Calculated properties

Calculations on Mn2NCl in No. 156 (non-spin-polarized) with PBEsol yield a lattice constant a of 3.130 Å, a lattice constant c of 5.444 Å, a density of 5.727 g/cm³ and a mean distance to the nearest neighbour of 1.909 Å.

With PBEsol, we obtain for Ni3FeB2 in No. 42 ([010] axis strained uniaxially by +3%) (remark: not the ground state) a lattice constant a of 4.126 Å, a lattice constant b of 7.241 Å, a lattice constant c of 6.950 Å, a density of 8.109 g/cm³, a mean distance to the nearest neighbour of 2.111 Å and a shortest distance from B to its first shell of neighbours of 2.063 Å.

With PBEsol, we obtain for matlockite PbFCl ((001) plane strained biaxially by -2.25%) a lattice constant a of 3.970 Å, a lattice constant c of 7.406 Å, a density of 7.445 g/cm³, a mean distance to the nearest neighbour of 2.676 Å, a shortest distance from Cl to its first shell of neighbours of 3.014 Å and a longest distance from Cl to its first shell of neighbours of 3.535 Å. In experiments on unstrained PbFCl (matlockite, P4/nmm), the density is 7.05 g/cm³. In experiments on unstrained PbFCl (matlockite, P4/nmm), a = 4.106, c = 7.23 Å (299 K, X-ray diffraction).

With PBEsol, we obtain for CoScLa2O6 in No. 123 (at 3 GPa) a lattice constant a of 3.910 Å, a lattice constant c of 7.666 Å, a density of 6.770 g/cm³, a mean distance to the nearest neighbour of 2.057 Å and a mean distance from the Co site to its 6 nearest neighbours of 1.907 Å.

Calculations on In3Al2BN6 in P31m (+0.5% uniaxial strain along [0001]) with PBE yield a lattice constant a of 5.617 Å, a lattice constant c of 5.416 Å, a density of 5.534 g/cm³, a mean distance to the nearest neighbour of 1.832 Å, a shortest distance from Al to its first shell of neighbours of 1.852 Å and a longest distance from Al to its first shell of neighbours of 2.055 Å.

Calculations on BaLaSn2O6 in R32 with PBE yield a lattice constant a of 6.002 Å, a lattice constant c of 14.56 Å, a density of 6.685 g/cm³, a mean distance to the nearest neighbour of 2.237 Å, a shortest distance from Ba to its first shell of neighbours of 2.672 Å and a longest distance from Ba to its first shell of neighbours of 2.672 Å.

Calculations on HfWO4 in No. 65 (at 8 GPa) with PBEsol yield a lattice constant a of 6.717 Å, a lattice constant b of 6.878 Å, a lattice constant c of 2.987 Å, a density of 10.26 g/cm³ and a mean distance to the nearest neighbour of 2.001 Å.

With PBE, we obtain for C54 titanium disilicide in No. 70 ((010) plane strained biaxially by +3%) a lattice constant a of 4.952 Å, a lattice constant b of 8.232 Å, a lattice constant c of 8.816 Å, a density of 3.846 g/cm³, a mean distance to the nearest neighbour of 2.611 Å and a shortest distance from Ti to its first shell of neighbours of 2.628 Å. When TiSi2 (Fddd) is measured, a = 4.8, b = 8.268, c = 8.552 Å (diffraction, on the paper's own axes). When unstrained TiSi2 (orthorhombic, Fddd) is measured, the density is 4 g/cm³.

With PBEsol, we obtain for Sc2InN3 in Immm a lattice constant a of 3.220 Å, a lattice constant b of 4.539 Å, a lattice constant c of 9.579 Å, a density of 5.853 g/cm³, a mean distance to the nearest neighbour of 2.225 Å and a shortest distance from In to its first shell of neighbours of 2.270 Å.

With PBEsol, we obtain for Ti2ZrHfO8 in No. 44 ((001) plane strained biaxially by -0.8%) a lattice constant a of 6.613 Å, a lattice constant b of 6.626 Å, a lattice constant c of 6.205 Å, a density of 6.028 g/cm³, a mean distance to the nearest neighbour of 1.961 Å and a shortest distance from Hf to its first shell of neighbours of 2.038 Å.

Calculations on YO (yttrium(II) oxide) in No. 216 with PBEsol yield a lattice constant a of 5.212 Å, a density of 4.921 g/cm³, a mean distance to the nearest neighbour of 2.257 Å, a shortest distance from O to its first shell of neighbours of 2.257 Å and a longest distance from O to its first shell of neighbours of 2.257 Å.

Calculations on CoIrBi2O6 in No. 99 with rev-vdW-DF2 yield a lattice constant a of 3.908 Å, a lattice constant c of 8.038 Å, a density of 10.35 g/cm³ and a mean distance to the nearest neighbour of 2.057 Å.